DFT results

Q: What does DFT-r2SCAN give for orthorhombic InGa3Sn2 (space group Cmcm)?
A: The ⟨V_Bader⟩(In) is 25.6 Å3, the ⟨V_Bader⟩(Ga) is 20.6 Å3 and the ⟨V_Bader⟩(Sn) is 27.8 Å3.

Q: What does r2SCAN+rVV10 give for triclinic K2MgHgI6 (space group P1)?
A: The computed bandgap energy is 2.6 eV.

Task: estimate the r2SCAN+U shifted to the HSE06 gap result for rhombohedral Na3Cr4F12 (space group R-3).
Answer: computed absorption threshold measured from the band-gap energy 0.00 eV, direct-transition absorption onset at α = 10 × 10⁴ cm⁻¹ 2.65 eV, absorption coefficient at 589 nm from direct transitions 0.00 per μm and η_max of an ideal 0.5 μm thick solar cell (direct transitions only) 10.0 %

Q: What does r2SCAN+rVV10 give for Rb4P21I (space group Cmcm)?
A: The VB1–VB2 splitting is 0.00 eV.

Task: estimate the r2SCAN+rVV10 result for monoclinic Y4AlTeSe2 (space group P2/m).
Answer: E_form -1.5 eV/atom

Q: What does DFT-r2SCAN give for trigonal CaMgAu2Al2 (space group P-3m1)?
A: The electronic density of states N(EF) with SO coupling is 0.35 per eV per atom.

Task: estimate the DFT-r2SCAN result for Ti4AlSnC2 (space group P-6m2).
Answer: orbital-resolved DOS at EF for Ti 3d (eV⁻¹ per Ti atom) 0.57, orbital-resolved DOS at EF for Al 3p (eV⁻¹ per Al atom) 0.15, orbital-resolved DOS at EF for Sn 5s (eV⁻¹ per Sn atom) 0.019, orbital-resolved DOS at EF for Sn 5p (eV⁻¹ per Sn atom) 0.17 and orbital-resolved DOS at EF for C 2p (eV⁻¹ per C atom) 0.030

Q: What does DFT-r2SCAN give for rhombohedral Ca2LaAg9 (space group R-3m)?
A: The elastic constant C11 is 100 GPa, the elastic constant C12 is 58.5 GPa, the elastic constant C13 is 53.3 GPa, the elastic constant C33 is 115 GPa, the elastic constant C44 is 20.3 GPa and the elastic constant C14 is 4.3 GPa.

Q: What does DFT-r2SCAN give for orthorhombic VMo5Rh6 (space group Immm)?
A: The NN Mo–Rh separation is 2.70 Å, the NN V–Rh separation is 2.71 Å and the smallest molybdenum–molybdenum separation d_min is 2.72 Å.

Q: What does DFT-r2SCAN give for monoclinic Sc2Al3Si2 (space group C2/m)?
A: The interband imaginary permittivity ε″ at 0.5 eV is 37, the interband imaginary permittivity ε″ at 0.75 eV is 32, the interband imaginary permittivity ε″ at 1 eV is 32, the interband imaginary permittivity ε″ at 1.25 eV is 30, the interband imaginary permittivity ε″ at 1.5 eV is 29 and the interband imaginary permittivity ε″ at 2 eV is 27.

Q: What does r2SCAN+rVV10 give for monoclinic C2H8AuBrN4S2 (space group C2/c)?
A: The average volume per atom is 12 Å³/atom.
In experiments on C2H8AuBrN4S2 (C2/c), the volume is 12.94 Å³/atom (diffraction).

Q: What does r2SCAN+U give for monoclinic Ba2NpTaO6 (space group C2/m)?
A: The mean Bader charge on barium atoms is 1.57 e, the mean Bader charge on neptunium atoms is 2.13 e, the mean Bader charge on tantalum atoms is 2.97 e and the mean Bader charge on oxygen atoms is -1.38 e.

Q: What does r2SCAN+U give for tetragonal K2CuHgF6 (space group I4/m)?
A: The per-atom electron population of the occupied F(2p) states is 5.7 and the VBM-referenced center of mass of the occupied F 2p partial DOS is -3.03 eV.

Q: What does r2SCAN+rVV10 shifted to the HSE06 gap give for monoclinic C10H20N2NiS4 (space group P21/c)?
A: The direct-transition absorption onset at α = 1 × 10⁴ cm⁻¹ is 3.51 eV, the computed absorption threshold measured from the band-gap energy is 0.01 eV, the direct-transition absorption onset at α = 10 × 10⁴ cm⁻¹ is 4.14 eV, the absorption coefficient at 589 nm from direct transitions is 0.00 per μm and the η_max of an ideal 0.5 μm thick solar cell (direct transitions only) is 1.0 %.

Task: estimate the DFT-r2SCAN result for Sr2RhPdZn (space group Imm2).
Answer: unscreened Drude ħω_p 4.23 eV, smallest principal Drude plasma energy ħω_p 3.44 eV, position of the lowest plasmon resonance 6.79 eV, −Re(ε)/Im(ε) at a wavelength of 633 nm 0.17, αs (opaque sample) 47 % and visible light transmittance of a 10 nm film 39 %

Task: estimate the DFT-r2SCAN result for RbPdH2 (space group Cmcm).
Answer: R(450 nm) 18 %, R(550 nm) 20 %, R(633 nm) 22 % and R(650 nm) 22 %